Computed values

- Ga2AsBr [R3m, rhombohedral], under biaxial strain of -1% in the (0001) plane: LDA calculated electronic band gap 0.93 eV
- CaZn3O4 [C2/m]: LDA calculated electronic band gap 1.71 eV
- GaInSSe [P-6m2, hexagonal], uniaxial strain ε = -1% along [0001]: HSE06@PBE calculated electronic band gap 1.26 eV
- Co2PtNiSi4 [Pm], -1.5% biaxial strain in the (001) plane: PBE calculated electronic band gap 0.00 eV
- Al2AsSb [P3m1, trigonal], uniaxial strain ε = +2% along [1-100]: PBEsol0 calculated electronic band gap 1.58 eV
- GaIn2As2Sb [P3m1, trigonal]: PBE+SOC (remark: doubtful: so small a gap may close between the k-points) calculated electronic band gap 0.04 eV
- SbNiSe3 [C2/m], at 4.5 GPa: LDA calculated electronic band gap 0.00 eV
- AlIn3P4 [P-43m], on the lattice of AlIn3As4: PBE calculated electronic band gap 0.36 eV [measured: AlIn3P4 (alloy, P63mc): band gap = 2.05 eV (nanostructure, 300 K, cathodoluminescence)]
- SnCa2PBr3 [P4/mmm, tetragonal], uniaxial strain ε = +0.75% along [100]: LDA calculated electronic band gap 0.00 eV
- ZrHf3S8 [C2/m, monoclinic], uniaxial strain ∥ [001]: +3%, transverse dimensions constant: HSE06@PBE calculated electronic band gap 1.78 eV
- SbTe [P63/mmc, hexagonal]: HSE03 calculated electronic band gap 0.00 eV
- gamma-Si3N4 [Fd-3m, cubic], under biaxial strain of -0.5% in the (001) plane: HSE06@PBE calculated electronic band gap 4.66 eV [measured: unstrained Si3N4 (c (cubic), Fd-3m): band gap = 4.8 eV]
- VHfO4 [P21, monoclinic]: r2SCAN calculated electronic band gap 0.20 eV
- Sn4GeSiO8 [P3m1, trigonal]: PBE calculated electronic band gap 1.37 eV
- ThCN [C2/m], +1% biaxial strain in the (100) plane: PBEsol (remark: doubtful: the cell isn't fully relaxed) calculated electronic band gap 1.81 eV
- MnNiP2S6 [C2]: HSE06 calculated electronic band gap 2.29 eV
- PbGe3Se4 [Cm, monoclinic]: HSE06@PBE calculated electronic band gap 0.54 eV
- delafossite AlAgO2 [R-3m, rhombohedral], uniaxial strain ε = -2.4% along [0001]: HSE06@PBE calculated electronic band gap 3.08 eV [measured: unstrained AlAgO2 (3-layer polytype, R-3m): band gap = 3.2 eV (powder, diffuse reflectance)]
- MoSe2, two-dimensional crystal: HSE06@PBE calculated electronic band gap 1.93 eV
- AlAsO4 [P3121]: PW91 calculated electronic band gap 3.61 eV
- BiSb [R3m, rhombohedral], under biaxial strain of +4.5% in the (11-20) plane: PBE0 calculated electronic band gap 0.00 eV
- SnHfSr2O6 [I4/m, tetragonal]: PBE0 calculated electronic band gap 6.60 eV
- ScSbSe2Te [R3m, rhombohedral]: PBE+D3(BJ) calculated electronic band gap 0.51 eV
- AlTaO4 [C2/m], -1.5% uniaxial strain along [010]: HSE06@PBE calculated electronic band gap 6.10 eV